Calculated properties

Calculations on OS2W (P6/mmm) with r2SCAN+SOC (remark: doubtful: the cell and its end members may not have kept one structure) yield an enthalpy of mixing ΔH_mix from the P6/mmm end members WO3 and WS3 of -9.580 meV per atom.

Calculations on PdSn2 (Pnnm) with MACE-MPA-0 (machine-learned potential) yield a lowest q = 0 optical phonon frequency ν_opt (minus sign if imaginary) of 42.18 cm-1.

Calculations on BaO2Zn (R-3m) (at 1 gigapascals) with r²SCAN yield an atomic volume of 22 Å³ per atom. Experimentally, BaO2Zn (P3121) at ambient pressure has a volume of 17.00 Å³/atom (diffraction).

Calculations on ordered In0.75Ga0.25P0.5Sb0.5 (C2) (+3% equibiaxial strain in (100)) with r²SCAN yield a lowest q = 0 optical phonon frequency ν_opt (minus sign if imaginary) of 56.50 cm-1.

With r²SCAN, we obtain for ordered Hf0.5Ti0.5O2 (Pmn21) (constrained to the HfZrO4 lattice) an average nearest-neighbour interatomic distance of 2.027 Å and an avg. NN distance at the Ti site (9 neighbors) of 2.334 Å.

With rVV10, we obtain for Re4S5Se3 (P3m1) an atomic volume of 19 Å³ per atom.

Calculations on Ca2ZnNi2 (Immm) with PBEsol yield an atomic volume of 18 Å³ per atom.

With HSE06, we obtain for CsPdCl3 (C2/m) a mean radius of the first coordination shell around the chlorine site of 2.303 Å.

Calculations on ordered Ba1.5Sr0.5PbS4 (C2) (constrained to the Ba3SrSn2S8 lattice) with PBEsol yield a lowest q = 0 optical phonon frequency ν_opt (minus sign if imaginary) of 47.38 cm-1, an ε_∞ (isotropic average) of 6.721 and a static refractive index n(0) averaged over directions of 2.592.

Calculations on zinc-blende CdTe (-1% equibiaxial strain in (111)) with PBEsol yield an atomic volume of 34 Å³ per atom. Experiment gives unstrained CdTe (F-43m) a volume of 34.01 Å³/atom (diffraction).

With SOGGA11, we obtain for CaCoPH (R-3m) an average DOS within approximately ±0.2 eV of the Fermi level of 0.805 states/eV per atom.

With PBEsol, we obtain for MgN2Zr (R-3m) a bulk modulus of 189 GPa.

With HSEsol, we obtain for AgBaO2 (P4/mmm) an atomic volume of 16 Å³ per atom.

With Stillinger-Weber (force field), we obtain for ordered Cd0.5Zn0.5S0.75Se0.25 (Cmm2) (+3.6% axial strain in the [010] direction) an atomic volume of 23 Å³ per atom.

With PET-OMat-S (machine-learned potential), we obtain for GaAlN2 (Pmn21) (-4.5% biaxial strain in the (001) plane) an atomic volume of 10 Å³ per atom.

Calculations on MgCd2Zn2Se5 (I-4m2) with r²SCAN (remark: without LO-TO splitting) yield a highest-frequency Γ mode without LO–TO splitting of 321 cm-1.

With SevenNet-0 (machine-learned potential), we obtain for In3SbSe2 (Immm) (at 0.5 gigapascals) (remark: without LO-TO splitting) a highest-frequency Γ mode without LO–TO splitting of 123 cm-1.

Calculations on MgPt4PdSb (P4/mmm) with r²SCAN yield an average DOS within approximately ±0.2 eV of the Fermi level of 0.345 states/eV per atom.

With r2SCAN+D3(BJ)-ATM+SOC, we obtain for AgTe2Y (P212121) an atomic volume of 29 Å³ per atom.

With r²SCAN, we obtain for ordered Sc0.5In0.25Ga0.25N (C2/m) a low-frequency dielectric constant of 54.

Calculations on ordered Mg0.5Zn0.25Cd0.25O (I-4) with MACE-MPA-0 (machine-learned potential) yield a bulk modulus of 101 GPa.

Calculations on Al3Fe2Mn (Cmmm) with PBEsol yield a net magnetic moment μ of 0.0 μ_B/atom.

With r²SCAN, we obtain for Cd5ZnSe4Te2 (Cm) an E_f of -0.7 eV atom⁻¹.

With AM05, we obtain for AgTaTiW (P4mm) an E_f of 0.1 eV atom⁻¹.